DFT (PBEsol) predicts that C on the N site (site 3 of 4) in Ge1 N4 Si2 (#11) (1 in 16) has a lattice parameter a of 7.792 Å, a unit-cell parameter b of 2.995 Å, a c of 7.799 Å, a ⟨d⟩ from the doped site to its 3 NNs of 1.846 Å and a volume change per atom of 1.217 %.
PBE+D3(BJ) predicts that 2H beta-GaSe (under -0.8% of biaxial strain in the (0001) plane) has a lattice parameter a of 3.737 Å and a c of 16.07 Å. As measured, unstrained GaSe (β (GaS type), P63/mmc) has a = 3.742 Å (β assignment uncertain).
DFT (PBEsol) gives ordered In0.5Ga0.5P0.5As0.5 (#156) a lattice parameter a of 4.065 Å and a c of 13.44 Å.
DFT (PBE) predicts that Ta on the Ga site in wurtzite GaN (#186) (under +0.75% of biaxial strain in the (0001) plane, 1 in 18) has a lattice parameter a of 3.243 Å, a c of 5.280 Å, a ⟨d⟩ from the doped site to its 4 NNs of 2.028 Å and a volume change per atom of 1.041 %.
PBE+D3(BJ) predicts that ordered In0.5Ga0.5S (#160) has a lattice parameter a of 3.729 Å, a c of 23.65 Å, a mass per unit volume of 4.348 g/cm^3, an average nearest-neighbor distance ⟨dNN⟩ of 2.445 Å and an average interlayer spacing of 7.884 Å.
DFT (r2SCAN) gives C on the N site (site 2 of 6) in ordered Hf0.5Zr0.5N (#6) (8.33% C) a lattice parameter a of 5.596 Å, a unit-cell parameter b of 3.228 Å, a c of 7.911 Å, a ⟨d⟩ from the doped site to its 6 NNs of 2.267 Å and a volume change per atom of 0.633 %.
DFT (PBE) gives Al on the Si site (site 1 of 2) in ordered Hf0.5Zr0.5SiO4 (#119) (1 in 6) a lattice parameter a of 6.660 Å, a c of 6.071 Å, a ⟨d⟩ from the doped site to its 4 NNs of 1.743 Å and a volume change per atom of 1.223 %.
r2SCAN+D3(BJ) gives P on the S site (next to 1 Mo and 2 W) in Mo2 Re1 S8 W1 (#25) (6.25% P) a lattice parameter a of 3.197 Å, a unit-cell parameter b of 12.01 Å, a c of 5.497 Å, a ⟨d⟩ from the doped site to its 3 NNs of 2.427 Å and a volume change per atom of -1.489 %.
DFT (PBE) gives Ba2 Nb1 O6 Sn1 (#123) a lattice parameter a of 4.202 Å and a c of 8.478 Å.
rev-vdW-DF2 gives PbTiTe3 (R3m) a lattice parameter a of 4.010 Å, a c of 32.80 Å, a mass per unit volume of 6.957 g/cm^3, an average nearest-neighbor distance ⟨dNN⟩ of 2.876 Å and an average interlayer spacing of 10.93 Å.
DFT (r2SCAN) predicts that Sn substituting for Ge in GeC7 (P-43m) (1 in 8) has a lattice parameter a of 3.873 Å, a ⟨d⟩ from the doped site to its 4 NNs of 1.925 Å and a volume change per atom of 1.583 %.
PBE+D3(BJ) gives 1T-HfS2 (#164) (under -1% of biaxial strain in the (0001) plane) a lattice parameter a of 3.569 Å and a c of 5.768 Å. Measurements on unstrained HfS2 (octahedral coordination, P-3m1) find a = 3.635, c = 5.837 Å.
DFT (PBE) gives As1 Si1 Ta1 (#129) a lattice parameter a of 3.516 Å and a c of 7.935 Å. As measured, it has a = 3.499, c = 7.857 Å (tetragonal).
PBE+D3(BJ) gives Cl on the S site in Janus PtSSe (16.7% Cl) a lattice parameter a of 3.684 Å, a c of 4.822 Å, a ⟨d⟩ from the doped site to its 3 NNs of 2.583 Å and a volume change per atom of 2.694 %.
DFT (PBEsol) predicts that ordered W0.5Mo0.5N (#194) has a lattice parameter a of 2.828 Å and a c of 11.42 Å.
DFT (PBEsol) predicts that C on the N site (next to 6 Ti) in ordered Hf0.2Zr0.4Ti0.4N (#166) (6.67% C) has a lattice parameter a of 3.120 Å, a c of 38.32 Å, a ⟨d⟩ from the doped site to its 6 NNs of 2.132 Å and a volume change per atom of 0.439 %.
DFT (PBE) predicts that CoPtAuCu (Pmm2) has a lattice parameter a of 2.786 Å, a unit-cell parameter b of 3.670 Å, a c of 5.594 Å, a mass per unit volume of 14.94 g/cm^3, an average nearest-neighbor distance ⟨dNN⟩ of 2.637 Å and a minimum interatomic distance of 2.608 Å.
DFT (PBEsol) predicts that Sb on the Te site in Ag2 Mg3 Te4 (#215) (1 in 16) has a lattice parameter a of 6.474 Å, a ⟨d⟩ from the doped site to its 5 NNs of 2.764 Å and a volume change per atom of -0.214 %.
DFT (PBEsol) predicts that Ca4P2O (I4/mmm) has a lattice parameter a of 4.458 Å, a c of 14.92 Å, a mass per unit volume of 2.669 g/cm^3, an average nearest-neighbor distance ⟨dNN⟩ of 2.507 Å and a minimum interatomic distance of 2.229 Å. As measured, it has a = 4.497 Å.
DFT (PBEsol) gives ordered In0.5Ga0.5As (#156) a lattice parameter a of 4.141 Å and a c of 20.57 Å.
DFT (PBEsol) gives Cd1 Cs1 Gd1 Te3 (#63) a lattice parameter a of 4.485 Å, a unit-cell parameter b of 16.75 Å and a c of 11.69 Å. In the lab, Cd1 Cs1 Gd1 Te3 (Cmcm) shows a = 4.512, b = 16.783, c = 11.818 Å (293 K, diffraction, on the paper's own axes).
DFT (r2SCAN) gives Al2 In1 O6 Sc1 (#164) a lattice parameter a of 3.240 Å and a c of 11.70 Å.
DFT (PBEsol) gives Nb2 Zr1 (#227) a lattice parameter a of 7.762 Å.
DFT (PBEsol) gives Hf on the Ti site in C1 O1 Ti2 (#166) (7.14% Hf) a lattice parameter a of 3.024 Å, a c of 15.10 Å, a ⟨d⟩ from the doped site to its 6 NNs of 2.192 Å and a volume change per atom of 1.782 %.
DFT (PBEsol) gives Mn2Au5 (C2/m) a lattice parameter a of 9.155 Å, a unit-cell parameter b of 3.867 Å, a c of 6.528 Å, a mass per unit volume of 15.85 g/cm^3, an average nearest-neighbor distance ⟨dNN⟩ of 2.787 Å and an interaxial angle β in the conventional cell of 96.89 deg.
DFT (PBE) predicts that Sb substituting for Sn in SnGe5Si2 (P3m1) (1 in 4) has a lattice parameter a of 4.104 Å, a c of 13.46 Å, a ⟨d⟩ from the doped site to its 4 NNs of 2.642 Å and a volume change per atom of 0.457 %.
DFT (PBEsol) gives thortveitite-type In2Si2O7 a lattice parameter a of 6.634 Å, a unit-cell parameter b of 8.659 Å, a c of 4.731 Å and an interaxial angle β in the conventional cell of 102.6 deg. Experiment gives it a = 6.626, b = 8.604, c = 4.707 Å (single crystal, 300 K, single-crystal X-ray diffraction, on the paper's own axes).
DFT (PBEsol) predicts that O substituting for F (1-fold site) in TlAlF4 (P4/mmm) (12.5% O) has a lattice parameter a of 3.620 Å, a c of 6.329 Å, an average distance from the dopant site to its nearest neighbor of 1.898 Å and a volume change per atom of -1.662 %.
DFT (LDA) gives Te on the As site (site 5 of 5) in Al4 As5 Ga2 P1 (#156) (1 in 15) a lattice parameter a of 3.979 Å, a c of 19.51 Å, a ⟨d⟩ from the doped site to its 4 NNs of 2.677 Å and a volume change per atom of 2.004 %.
DFT (PBE) predicts that ordered AsSbSe0.5Te2.5 (#8) has a lattice parameter a of 7.218 Å, a unit-cell parameter b of 4.165 Å and a c of 20.55 Å.
DFT (PBEsol) gives zircon-type BiVO4 a lattice parameter a of 7.303 Å, a c of 6.412 Å, a mass per unit volume of 6.290 g/cm^3, an average nearest-neighbor distance ⟨dNN⟩ of 1.828 Å and an average distance from V to its 4 nearest neighbors of 1.717 Å. When BiVO4 (I41/amd) is measured, a = 7.307, c = 6.466 Å and the density is 6.25 g/cm³ (dreyerite, X-ray).
DFT (r2SCAN) gives LiNbO3-type LiTaO3 a lattice parameter a of 5.137 Å, a c of 13.82 Å, a mass per unit volume of 7.441 g/cm^3, an average nearest-neighbor distance ⟨dNN⟩ of 1.941 Å and an average distance from Ta to its 6 nearest neighbors of 1.994 Å. Experiment gives it a = 5.15, c = 13.77 Å (hexagonal, single crystal) and a density of 7.4 g/cm³ (single crystal).